Simulation summary

Pb4MgSeTe4 in I4/mmm, #139, constrained to the Pb4CdSeTe4 lattice; GGA-PBEsol; median energy of optical excitations 2.101 eV
TiNb3CN3 in R3m, #160, (10-10)-plane biaxial strain: -4.5%; PET-MAD-S 1.6 (machine-learned potential); volume per atom 10.2 A^3/atom
C10H7F2N3O in P-1, #2, at a pressure of 1 GPa; HSE06+D3; theoretical band gap 4.23 eV
MnCo2Ge in Fm-3m, #225, (001)-plane biaxial strain: -1.6%; GGA-PBEsol; volume per atom 11.2 A^3/atom
SiBr4 in I-43m, #217, at a pressure of 1 GPa; rev-vdW-DF2; volume per atom 34.5 A^3/atom [expt.: SiBr4 (P21/c) at ambient pressure: volume = 33.91 Å³/atom (147 K, diffraction)]
Sc5RhPd4 in P4/mmm, #123; PBEsol+DMFT; long-time d-shell moment in the paramagnet (maximum over sites) 0.072 μ_B; max. d-shell μ_inst 1.196 μ_B; effective mass enhancement 1.020
V5Se4 in I4/m, +2.25% biaxial strain in the (001) plane, other dimensions held; r2SCAN meta-GGA; elastic strain energy 13.17 meV per atom; average in-plane stress (tensile positive) 5.696 GPa
NaHSe in C2/m, #12; HSE06+D3(BJ) (remark: doubtful); harmonic mean of the directional hole effective masses 1.271 m_0
TiIr in Pm-3m, #221; HSE06 hybrid DFT; theoretical band gap 0.00 eV [expt.: TiIr (phase not stated): band gap = 0 eV (a metal, no gap)]
C18H22Al2O4Se2 in P-1, #2, at a pressure of 4 GPa; HSE06+D3; volume per atom 9.0 A^3/atom [expt.: C18H22Al2O4Se2 (P-1) at ambient pressure: volume = 11.39 Å³/atom (163 K, diffraction)]
HfCo2NiGe2 in P-4m2, #115; MS1 (remark: doubtful: it includes the strain energy of another functional's geometry); E_f -0.13 eV atom⁻¹
BaAg2TiTeS2Se in P1; GGA-PBEsol; conduction-band effective mass 1.36 m_0